Calculated properties

Within vdW-DF2, CsCl-type CsBr (remark: without LO-TO splitting) is found to have a highest-frequency Γ mode without LO–TO splitting of 68 1/cm. In experiments on it, the highest zone-centre phonon is 76.39 cm⁻¹ (measured phonon dispersion).
Within LDA, KOH in No. 14 is found to have an average volume per atom of 12.2 Å3/atom. In experiments on it, the volume is 14.04 Å³/atom (diffraction).
ZrB12 in No. 225 was studied in r2SCAN+D3, where its ΔE_f equals -0.24 eV atom⁻¹.
Within r2SCAN0, orthorhombic BaI2 in No. 62 is found to have an a-axis length of 8.949 Å, a unit-cell parameter b of 5.355 Å and a lattice parameter c of 10.751 Å. In experiments on it, a = 8.922, b = 5.304, c = 10.695 Å (quoted from Brackett et al., on the paper's own axes).
Within HSE06, carobbiite (KF) is found to have an isotropic shear modulus of 17.8 GPa, an isotropic Young's modulus of 45.0 GPa, an orientation-averaged Poisson's ratio of 0.264, an elastic stiffness coefficient c11 of 65.5 GPa, an elastic stiffness coefficient c12 of 14.9 GPa and an elastic stiffness coefficient c13 of 14.9 GPa. Measurements on KF (Fm-3m) find a shear modulus of 16.4 GPa (single crystal, Voigt-Reuss-Hill average of single-crystal constants), a Young's modulus of 41 GPa, a Poisson's ratio of 0.28, a C11 of 65.6 GPa (NaCl structure, single crystal, 298 K, adiabatic, ultrasonic) and a C12 of 14.9 GPa (rock salt, single crystal).
Within r2SCAN, Si is found to have an a-axis length of 5.441 Å. Measurements on it find a = 5.43 Å (298 K).
ReCl3 in R-3m was studied in B3LYP (remark: it relaxed far from the starting structure), where its a-axis length equals 10.490 Å and its lattice parameter c equals 35.943 Å. In the lab, ReCl3 (R-3m) shows a = 10.33, c = 20.36 Å (diffraction).
CeNiC2 in Amm2 was studied in PBE0, where its a-axis length equals 3.875 Å, its unit-cell parameter b equals 4.527 Å and its lattice parameter c equals 6.119 Å. Experimentally, it has a = 3.876, b = 4.548, c = 6.161 Å (orthorhombic CeNiC2 type, 300 K, neutron powder diffraction, on the paper's own axes).
tetragonal WBaO4 was studied in r2SCAN (remark: the highest of several in any direction), where its zone-centre longitudinal optic mode frequency equals 910 1/cm.
Within LAK, AlB2-type ScB2 in P6/mmm is found to have an average volume per atom of 10.2 Å3/atom. In experiments on ScB2 (P6/mmm), the volume is 10.08 Å³/atom (diffraction).
Within MS2, Heusler SnMnCo2 is found to have a spin moment of cobalt of 1.00 μ_B and a spin moment of manganese of 3.16 μ_B. As measured, it has an ordered moment of 0.75 μB (L2_1, for Co) and an ordered moment of 4 μB (L2_1, for Mn).
zircon-type YAsO4 was studied in PBE0, where its average volume per atom equals 13.1 Å3/atom. Measurements on it find a volume of 12.40 Å³/atom (diffraction).
Within rev-vdW-DF2, chrysoberyl (Al2BeO4) is found to have an average volume per atom of 8.3 Å3/atom. In the lab, Al2BeO4 (Pnma) shows a volume of 8.12 Å³/atom (298 K, diffraction).
KNbO3 in Pm-3m was studied in rev-vdW-DF2, where its average volume per atom equals 12.9 Å3/atom. As measured, KNbO3 (P4mm) has a volume of 12.98 Å³/atom (diffraction).
melilite-type CdSr2Ge2OS6 was studied in r2SCANh, where its ΔE_f equals -1.44 eV atom⁻¹.
Within revTPSS, α-MoNa2O4 is found to have an a-axis length of 9.149 Å. Experiment gives MoNa2O4 (Fd-3m) a = 9.109 Å (298 K, diffraction).
Within revTPSS, VAgCs2S4 in No. 70 is found to have an average volume per atom of 31.7 Å3/atom. As measured, it has a volume of 30.87 Å³/atom (diffraction).
rutile MgF2 in No. 136 was studied in HSEsol (remark: the highest polar mode's), where its frequency of the q = 0 transverse optical mode equals 461 1/cm.
Within vdW-DF3-opt2, hcp Mg in No. 194 is found to have an a-axis length of 3.170 Å and a lattice parameter c of 5.207 Å. Experimentally, it has a = 3.209, c = 5.21 Å (hcp, 298 K).
Within r2SCAN, cubic ZrBaO3 in No. 221 is found to have a calculated band gap of 3.68 eV. Experiment gives it a band gap of 5.0 eV (perovskite, powder, optical spectroscopy).
Within r2SCAN, In2Na2SiS6 in No. 9 is found to have a calculated band gap of 2.84 eV. In experiments on In2Na2SiS6 (Cc), the band gap is 3.27 eV (monoclinic).
Within r2SCAN0, La3Si2 in P4/mbm is found to have a magnetic moment per atom of 0.19 μB/atom.
Within PBEsol, Ni3V2O8 in Cmce (remark: in its own antiferromagnetic order) is found to have a magnetic moment per atom of 0.00 μB/atom.
2H-MoSe2 was studied in r2SCAN-L, where its calculated band gap equals 1.11 eV. Experiment gives it a band gap of 1.1 eV (2H, indirect).
Within revTPSS, Fe4O5 in No. 63 is found to have a ΔE_f of -1.12 eV atom⁻¹.
Within PBEsol, Pd2Si in P-62m is found to have a magnetic moment per atom of 0.00 μB/atom.
ferroelectric TaLiO3 in No. 161 was studied in vdW-DF3-opt2, where its a-axis length equals 5.144 Å and its lattice parameter c equals 13.831 Å. Experimentally, it has a = 5.148, c = 13.767 Å (single crystal, single-crystal XRD).
tetragonal TlS in No. 140 (using the r2SCAN-rVV10 relaxed structure) was studied in an optimally tuned hybrid with spin-orbit coupling, where its calculated lowest direct bandgap equals 1.33 eV. In the lab, TlS (TlS II, α-NaFeO2 type, R-3m) shows an optical gap of 1.0 eV (298 K, high-pressure phase retained at ambient pressure, uncertainty 0.1 eV, optical absorption).
Fe2Se3O9 in No. 176 was studied in BEEF-vdW, where its spin moment of iron equals 3.71 μ_B.
Within r2SCAN0, Heusler SnMnRh2 is found to have an average volume per atom of 15.2 Å3/atom. As measured, it has a volume of 15.27 Å³/atom (diffraction).
Within PBE0, cyanospinel K2CdC4N4 is found to have an isotropic shear modulus of 3.60 GPa, an isotropic Young's modulus of 10.0 GPa, an orientation-averaged Poisson's ratio of 0.392, an elastic stiffness coefficient c11 of 21.3 GPa, an elastic stiffness coefficient c12 of 12.5 GPa and an elastic stiffness coefficient c13 of 12.5 GPa.
monoclinic Ga2Se3 (structure from r2SCAN relaxation) was studied in G0W0 from r2SCAN, where its calculated lowest direct bandgap equals 2.49 eV. Experimentally, it has a band gap of 1.98 eV (β, 300 K, electrical).